First-principles data

iridium(IV) oxide (IrO2), ultrathin sheet, two layers, turned 180°, O over a deeper O by r2SCAN+rVV10 => work function Φ 6.67 eV
CrFeCN (P-6m2), 3 + 3 superlattice by GGA-PBE => density of states within about 0.4 eV of the Fermi energy 0.805 states/eV per atom, spin polarization near the Fermi level 2.17 %
AgAu (P4/nmm), 2 + 2 superlattice by GGA-PBEsol => volume 16.8 A^3/atom
WSTe, ultrathin sheet, two layers, parallel, S over W by r²SCAN (remark: doubtful: the gap is so narrow that the bands may be crossed or inverted) => calculated minimum direct band gap 0.464 eV
TiMo2RuCN (Pmm2), 2 + 2 superlattice by GGA-PBEsol => density of states within about 0.4 eV of the Fermi energy 0.572 states/eV per atom
calcium dichloride (CaCl2), ultrathin sheet by PBE+D3(BJ) => unit cell dimension a 4.071 angstrom, nearest-neighbor distance averaged over all atoms 2.745 angstrom, thickness between the outermost atoms 2.838 angstrom
ScBiSe2Te, sheet, two layers, turned 180°, Te over a deeper Se by HSE => calculated Eg 0.26 eV
face-centered cubic titanium by GGA-PBEsol => volume 16.6 A^3/atom [experiment: Ti (P63/mmc): volume = 17.66 Å³/atom (diffraction)]